We ran PBEsol on O3 Pb1 Zr1 (R-3) and found that its static dielectric constant is 19.5. When O3 Pb1 Zr1 (Pbam) is measured, the static permittivity is 110 (ceramic, 293 K, at 1 MHz).

When NiAs-type BaO (uniaxially strained by +2.4% along [1-100]) is calculated with PBEsol, the static dielectric constant is 27.8. In the lab, unstrained BaO (Fm-3m) shows a static permittivity of 34 (dielectric measurement up to radio frequencies).

We ran PBEsol on Br1 N1 Sr2 (R3m) and found that its static dielectric constant is 13.8.

We ran r2SCAN+D3(BJ)-ATM on Mo1 O8 Si1 Y2 (I-4) (-1.2% isotropic strain within the (001) plane) and found that its static dielectric constant is 15.8.

We ran PBEsol on Bi1 Mg2 N3 (Cmc2₁) (remark: doubtful) and found that its static dielectric constant is 12.5.

When Ba2 La1 O6 Sb1 (C2/m) is calculated with r²SCAN, the static dielectric constant is 21.9. Experiment gives Ba2 La1 O6 Sb1 (R-3) a static permittivity of 15.8 (polycrystal, resonant modes of a filled microwave cavity).

When Ba2SrF6 (Immm) is calculated with r²SCAN, the static dielectric constant is 7.5.

We ran r²SCAN on Li2SnF6 (P-31m) and found that its static dielectric constant is 6.6.